| compound | space group | experiment | functional | result |
|---|---|---|---|---|
| Ga₃NaO₂F₆ | P3̄m1 | - | r2SCAN0 | magnetization M 0.00 μ_B/atom |
| ReVF₆ | P4/mmm | - | r2SCAN linear response, Monte Carlo | T_N (linear response) 457 K |
| LuBi(BO3)2 | Pc | - | DFT (PBEsol) | calculated band gap E_g 3.48 eV |
| RuAgF₈ | C2 | - | DFT (PBE) | magnetization M 0.00 μ_B/atom |
| Hf₂Sc₂B₅C | P3̄m1 | - | r2SCAN meta-GGA | average volume per atom 11.3 Å³ per atom |
| VLiF₃ | R3c | - | HSE06 hybrid DFT | HSE06 band gap 3.77 eV |
| Mn₃GeTe₂ | R3̄m | - | r2SCAN meta-GGA | magnetization M 0.53 μ_B/atom |
| rhombohedral Sb2Te3 | R-3m | volume = 31.24 Å³/atom (diffraction) | rev-vdW-DF2 | average volume per atom 32.7 Å³ per atom |
| Mo4TcGeB2 | I4/mcm | - | r2SCAN meta-GGA | compression modulus 275 GPa |
| BiBa₂SbO₆ | C2/m | - | DFT (PBE) | formation energy per atom -2.01 eV/atom |
| Au₃Na₂Cs₃S₄ | P2/m | - | r2SCAN+rVV10 | formation energy per atom -0.93 eV/atom |
| GdBa₂KO₄ | P4̄2₁c | - | r2SCAN+rVV10 | formation energy per atom -2.75 eV/atom |